Calculated properties

[GGA-PBEsol] Ca₂OsH₆ in Fm-3m, +1% equibiaxial strain in (110) (remark: without LO-TO splitting): ω_max(Γ) = 1929 cm⁻¹
[SevenNet-l3i5 (machine-learned potential)] MoWO₅ in Amm2 (remark: without LO-TO splitting): ω_max(Γ) = 819 cm⁻¹
[GGA-PBE] rock salt TiC (remark: without LO-TO splitting): ω_max(Γ) = 513 cm⁻¹
[MACE-MPA-0 (machine-learned potential)] SnSiO4 in P2 (remark: without LO-TO splitting): ω_max(Γ) = 1008 cm⁻¹
[GGA-PBEsol] CuO in P4₂/mmc, [110], [001] shear strain component = +3% (remark: without LO-TO splitting): ω_max(Γ) = 554 cm⁻¹; vs measured: unstrained CuO (monoclinic (tenorite), C2/c): highest zone-centre phonon 625 cm⁻¹ (powder, 300 K, Raman spectroscopy)
[GGA-PBE] PbCd₂SSe₂ in P-3m1, +1.2% equibiaxial strain in (0001) (remark: without LO-TO splitting): ω_max(Γ) = 195 cm⁻¹
[GGA-PBE] Sc3SnN in Pm-3m (remark: without LO-TO splitting): ω_max(Γ) = 465 cm⁻¹
[PBE+D3] Zn4P2S in P4/mmm (remark: without LO-TO splitting): ω_max(Γ) = 314 cm⁻¹
[GGA-PBEsol] Y2ScInN4 in Cm (remark: without LO-TO splitting): ω_max(Γ) = 586 cm⁻¹
[PET-OMat-S (machine-learned potential)] TiVO4 in I-4m2 (remark: without LO-TO splitting): ω_max(Γ) = 595 cm⁻¹
[r²SCAN] cubic Ag2O in Pn-3m (remark: without LO-TO splitting): ω_max(Γ) = 551 cm⁻¹; vs measured: highest zone-centre phonon 540 cm⁻¹ (powder, 300 K, far-infrared absorption)
[GGA-PBEsol] SnGe2C3 in Imm2 (remark: without LO-TO splitting): ω_max(Γ) = 732 cm⁻¹
[PET-OMat-S (machine-learned potential)] NbCr4C5 in R-3m (remark: without LO-TO splitting): ω_max(Γ) = 646 cm⁻¹
[LDA] ZrN in P63/mmc (remark: without LO-TO splitting): ω_max(Γ) = 474 cm⁻¹
[r²SCAN] antifluorite Mg₂Sn in Fm-3m (remark: without LO-TO splitting): ω_max(Γ) = 224 cm⁻¹; vs measured: highest zone-centre phonon 221 cm⁻¹ (antifluorite, ceramic, 300 K, Raman spectroscopy)
[GGA-PBE] GaAlAsSb in P3m1, +3.6% uniaxial strain along [1-100], other dimensions held (remark: without LO-TO splitting): ω_max(Γ) = 333 cm⁻¹
[PET-OMat-S+D3(BJ) (machine-learned potential)] Al₂NP in R3m (remark: without LO-TO splitting): ω_max(Γ) = 650 cm⁻¹
[GFN1-xTB (tight binding)] Bi3Te2Se in P3m1 (remark: without LO-TO splitting): ω_max(Γ) = 198 cm⁻¹
[LDA] rock salt ScAs in Fm-3m, +2% equibiaxial strain in (001) (remark: without LO-TO splitting): ω_max(Γ) = 266 cm⁻¹
[PET-MAD-S 1.6 (machine-learned potential)] SnGe2N4 in Imma (remark: without LO-TO splitting): ω_max(Γ) = 801 cm⁻¹
[SevenNet-l3i5+D3(BJ) (machine-learned potential)] ordered GaTe₀.₅Se₀.₂₅S₀.₂₅ in P3m1 (remark: without LO-TO splitting): ω_max(Γ) = 271 cm⁻¹
[r²SCAN] LiCaGa in P-6m2, in the unit cell of LiCaSn (remark: without LO-TO splitting): ω_max(Γ) = 312 cm⁻¹
[MACE-MPA-0 (machine-learned potential)] CuGa₂Al₃O₈ in P1 (remark: doubtful; without LO-TO splitting): ω_max(Γ) = 751 cm⁻¹
[r²SCAN] LaB₆ in Pm-3m (remark: without LO-TO splitting): ω_max(Γ) = 1258 cm⁻¹; vs measured: highest zone-centre phonon 1258 cm⁻¹ (A1g, highest Raman-active mode, Raman scattering)
[PET-MAD-S 1.6 (machine-learned potential)] Sb₂SeTe₂, two-dimensional structure, +1.2% in-plane biaxial strain (remark: without LO-TO splitting): ω_max(Γ) = 193 cm⁻¹
[r²SCAN] fluorite-type SnO₂ (remark: without LO-TO splitting): ω_max(Γ) = 542 cm⁻¹; vs measured: SnO2 (rutile, P42/mnm): highest zone-centre phonon 776 cm⁻¹ (single crystal, B2g, Raman)
[GGA-PBE] rhombohedral GaLaO3 in R-3c, +2.4% biaxial strain in the (0001) plane, other dimensions held (remark: without LO-TO splitting): ω_max(Γ) = 601 cm⁻¹
[SevenNet-0 (machine-learned potential)] ScSbSeTe₂, two-dimensional structure, +1% in-plane biaxial strain (remark: without LO-TO splitting): ω_max(Γ) = 200 cm⁻¹
[GGA-PBEsol] rhombohedral GeTe, +1.5% equibiaxial strain in (0001) (remark: without LO-TO splitting): ω_max(Γ) = 116 cm⁻¹; vs measured: unstrained GeTe (rhombohedral, R3m): highest zone-centre phonon 122 cm⁻¹ (A1 mode, Raman)
[GGA-PBEsol] ZnCl₂ in Pnnm (remark: without LO-TO splitting): ω_max(Γ) = 300 cm⁻¹
[GGA-PBE] KNbH3 in Pm-3m, -2% biaxial strain in the (111) plane (remark: without LO-TO splitting): ω_max(Γ) = 1383 cm⁻¹
[PBE+D4] Ga₂PN in P-4m2, pressure: 8 GPa (remark: without LO-TO splitting): ω_max(Γ) = 537 cm⁻¹